Simulation summary

We ran r2SCAN meta-GGA on half-Heusler ScPdSb in F-43m and found that its largest coupling of a shear thickness vibration is 0.2 %, its largest transverse coefficient e31,f of a clamped film is 0.16 C/m² and its largest harvesting figure e31,f²/ε is 0.1 GPa.
We ran r2SCAN meta-GGA on SnB4O7 in Pmn21 and found that its formation energy is -2.37 eV/atom.
When CaV3O6 in P21/c is calculated with r2SCAN+U, the density is 4.44 g/cm³ and the energy above competing phases is 5 meV/atom.
When Sc7Ge2Te2 in Imm2, no. 44 is calculated with DFT (PBEsol), the density is 4.99 g/cm³, the energy above competing phases is 43 meV/atom and the states at Fermi level is 1.02 per eV per atom.
When SrCaCu(PO4)2 in P-1, no. 2 is calculated with r2SCAN+U, the bulk modulus is 81 GPa.
When CuCdAlTe3 in Cm, no. 8 is calculated with r2SCAN meta-GGA, the volume is 29.8 Å³/atom.
When Ag2HgGeO4 in Fmm2, no. 42 is calculated with HSE06 with spin-orbit coupling, the excess of the least direct gap over the band gap by HSE06 with spin-orbit coupling is 0.10 eV and the narrowing of HSE06's band gap by spin-orbit coupling is 0.07 eV.
We ran DFT (PBEsol) on CuTi4Se8 in P-3m1, no. 164 and found that its formation energy is -1.05 eV/atom.
When CaO2 in I4/mmm is calculated with r2SCAN meta-GGA, the net magnetic moment is 0.00 μB/atom.
When LaCoSi3 in I4mm, no. 107 is calculated with r2SCAN meta-GGA, the density is 5.60 g/cm³, the energy above competing phases is -5 meV/atom, the cohesive energy is 5.15 eV/atom and the states at Fermi level is 0.37 per eV per atom.
We ran r2SCAN meta-GGA on LaNiIrO6 in P312 and found that its net magnetic moment is 0.00 μB/atom.
We ran r2SCAN meta-GGA on a (01-12)-oriented surface of strontium nickel niobate in P-3m1, no. 164 and found that its ionization energy is 5.04 eV.
When the (100) surface of Ni3Rh13 in Amm2 is calculated with r2SCAN meta-GGA, the surface energy is 2.57 J/m2.
When CsCrV2O7 in P2/c, no. 13 is calculated with r2SCAN meta-GGA (remark: the magnetic order is undecided), the net magnetic moment is 0.27 μB/atom.
When Li2ZnGeS4 in I-42m is calculated with r2SCAN meta-GGA, the bulk modulus is 50 GPa.
When Y2P4O13 in C2/c, no. 15 is calculated with r2SCAN meta-GGA, the volume is 14.6 Å³/atom. As measured, Y2P4O13 (C2221) has a volume of 13.56 Å³/atom (diffraction).